Compound  Space group  Case  measured  Theory  Remark  Result
tetragonal MnPd2PtNi4  No. 123  -  -  DFT (PBEsol)  -  calculated band gap 0.00 eV
trigonal W2Ir3Ru3  No. 164  -  -  DFT (PBEsol)  -  density of states within about 0.4 eV of the Fermi level 0.578 states/eV per atom; shear modulus (Hill average) 221.2 GPa; Young's modulus (Hill average) 552.6 GPa; elastic constant C11 671.0 GPa; elastic constant C12 214.1 GPa; elastic constant C13 200.0 GPa
rhombohedral Rh2Cu2Zn  No. 166  -  -  PET-OMat-S (machine-learned potential)  -  formation energy 0.00 eV per atom
tetragonal Ru2CoPt4Cu  No. 123  biaxial ε∥ = -0.5%, (001) plane  -  PET-OMat-S (machine-learned potential)  -  volume 14.1 Å³ per atom
triclinic C8H5ClN4  No. 2  -  -  r²SCAN+D3(BJ)  -  mean electron effective mass 2.18 electron masses
H8N2ClF  F-43m  at 2.5 GPa  -  MS2  -  volume 7.4 Å³ per atom
monoclinic Ba6Au3Sb2As  No. 12  ordered, space group C2/m  -  DFT (PBEsol)  -  transverse speed of sound in a polycrystal 1.630 km/s; elastic Debye temperature 170.0 K
orthorhombic BSe  No. 42  -  -  DFT-LDA  doubtful  mean electron effective mass 0.37 electron masses
rhombohedral BiGa2FeO6  No. 146  -  -  DFT-LDA  not the ground state  net magnetic moment 0.50 μB per atom
tetragonal UNI  No. 129  -  volume = 24.43 Å³/atom (diffraction)  rev-vdW-DF2  -  volume 23.4 Å³ per atom
monoclinic Fe2Co2Cu5Au3  No. 8  biaxial ε∥ = -1.5%, (001) plane  -  hybrid DFT (HSE06)  -  calculated band gap 0.00 eV
orthorhombic LaYScGaC  No. 47  biaxial ε∥ = +1.6%, (001) plane  -  DFT (r2SCAN)  -  longest distance from Sc to its first shell of neighbours 2.305 Å; strain normal to the (001) plane -0.803 %
rhombohedral CaScSeS  No. 160  keeping the CaYSeS lattice  -  MS2  -  density of states within about 0.2 eV of the Fermi level 0.504 states/eV per atom; mean Fermi velocity 4.268 10⁵ m/s
Ba3ZnP2O  P4/mmm  -  -  DFT (PBEsol)  -  hole mass (harmonic mean over directions) 0.297 m_e; elastic constant C11 59.05 GPa; elastic constant C12 23.28 GPa; elastic constant C13 16.41 GPa; elastic constant C33 145.3 GPa
monoclinic SeOI2  No. 14  at 1 GPa  -  r²SCAN+D3(BJ)  -  volume 29.2 Å³ per atom
rhombohedral Ni2RuTaO6  No. 146  -  -  LAK  -  density of states within about 0.2 eV of the Fermi level 0.425 states/eV per atom; spin polarisation near the Fermi level -99.98 %; largest spin moment on one atom 1.650 μB